DFT results

When SrCu2Sn2 (C2/m) is calculated with HSEsol+SOC, the computed band-gap energy is 0.0 eV.

In experiments on unstrained ZnTe (F-43m), the band gap is 2.26 eV (298 K). When cubic zinc telluride ((111) biaxial strain, ε$_∥$ = +2.25%, ε$_⊥$ = 0) is calculated with WC, the computed band-gap energy is 0.8 eV.

We ran mTASK on Si3Se4 (Pbam) and found that its computed band-gap energy is 0.0 eV.

We ran HSE06 on YScCu$_6$ (P4/mmm) and found that its computed band-gap energy is 0.0 eV.

When InAl3P2Sb2 (Cm) (-2% biaxial strain in the (001) plane) is calculated with GW (G0W0 from r²SCAN), the computed band-gap energy is 1.4 eV.

We ran HSE06 on BeZnSnSiAs$_4$ (I-4) and found that its computed band-gap energy is 1.3 eV.

When SrAg$_2$SiS$_3$Se (P1) is calculated with rev-vdW-DF2, the computed band-gap energy is 0.5 eV.

We ran HSE06 on In$_2$Al$_4$AsSb$_5$ (P3m1) (cell parameters taken from Ga$_2$Al$_4$AsSb$_5$) and found that its computed band-gap energy is 0.6 eV.

Experimentally, Ca4Bi6O13 (Amm2) has a band gap of 2.82 eV (powder, diffuse reflectance). When Ca$_4$Bi$_6$O$_{13}$ (Amm2) is calculated with HSE06, the computed band-gap energy is 2.9 eV.

We ran r²SCAN+D3(BJ) on La4Sb2S3 (P-3m1) and found that its computed band-gap energy is 0.6 eV.

When SiGeS4 (I41/a) is calculated with HSE06+D3(BJ), the computed band-gap energy is 2.3 eV.

When Nb7MoC4 (P3m1) is calculated with HSE06, the computed band-gap energy is 0.0 eV.

We ran rSCAN on PtCu2Al4 (Cmmm) and found that its computed band-gap energy is 0.0 eV.

In the lab, unstrained ZnSnSb2 (chalcopyrite, I-42d) shows a band gap of 0.4 eV (298 K). We ran HSE06 on ZnSnSb2 (I-42d) (-3% uniaxial strain along [110], other dimensions held) and found that its computed band-gap energy is 0.5 eV.

We ran PBEsol on Zr2AlN (R-3m) (on the lattice of Ti2AlN) and found that its computed band-gap energy is 0.0 eV.

We ran HSE06 on W2Nb2S4TeSe3 (Pm) and found that its computed band-gap energy is 0.0 eV.